First-principles data

hexagonal Al<sub>3</sub>As<sub>2</sub>Sb [P6<sub>3</sub>mc, hexagonal], substitutional Sn impurity at the As site (Sn<sub>As</sub>) (site 1 of 2), 1 in 16 | r2SCAN | lattice constant a 4.127 Å | lattice constant c 20.55 Å | mean distance from the doped site to its 4 nearest neighbours 2.602 Å | change in volume per atom 1.056 %
La2Pt3NiIn2 [P3m1] | PBEsol | energy of formation -0.75 eV per atom
D0c AlPt<sub>3</sub>, substitutional Ge impurity at the Pt site (Ge<sub>Pt</sub>) (site 1 of 2), 1 in 24 | PBEsol | density of states within about 0.4 eV of the Fermi level 0.448 states/eV per atom
monoclinic HfSe<sub>3</sub> [P2<sub>1</sub>/m, monoclinic], substitutional Si impurity at the Se site (Si<sub>Se</sub>) (site 1 of 3), 2.78% Si | rVV10 | density of states within about 0.4 eV of the Fermi level 0.196 states/eV per atom
Mg4Pd5Bi4 [R3m], neutral Bi vacancy (site 4 of 4), 52-atom cell | r2SCAN+SOC | density of states within about 0.4 eV of the Fermi level 0.353 states/eV per atom
monoclinic ZrO<sub>2</sub> | HSE06 | calculated widest gap near the Fermi level 5.296 eV | calculated gap between filled and empty levels 5.296 eV [lab value: band gap 5.5 eV]
triclinic AsNbO<sub>4</sub> [P-1, triclinic] | r2SCAN+D3(BJ) | hole mass (harmonic mean over directions) 1.695 m_e
trigonal Cu<sub>2</sub>Ni<sub>3</sub>Co(11-20) surface [P3m1, trigonal], 6.2 Å film | PBEsol | density of states within about 0.2 eV of the Fermi level 1.070 states/eV per atom | spin polarisation near the Fermi level -67.47 % | largest spin moment on one atom 1.926 μB